Calculated properties

Crystal; Symmetry; Theory; E_form [eV/atom]; experimental value
YMnGaO5; Pbam, #55; r2SCAN+U; -2.71; -
B2 ScAu; -; r²SCAN; -0.86; formation enthalpy -152 kJ/mol
NbHTeSe; R3m; r2SCAN+rVV10; -0.71; -
CsPbFe2Cl8; P-1; r2SCAN+U+rVV10; -1.33; -
Sc2Pt9In; P4/mmm, #123; r²SCAN; -0.90; -
Li4MgAu2Sn; P-4m2, #115; r²SCAN; -0.49; -
BaPbHgO2I2; Cm, #8; r2SCAN+rVV10; -1.48; -
Ba6AuAs; P-31c; r²SCAN; -0.59; -
Ra2Cu3O4Cl2; I4/mmm, #139; r2SCAN+U; -1.75; -
BaTeSe2; P2/m, #10; r2SCAN+rVV10; -1.15; -
Sr3NiAs2; Pnma; r2SCAN+rVV10; -1.01; -
MgTi2In2; P4/mbm, #127; r²SCAN; -0.05; -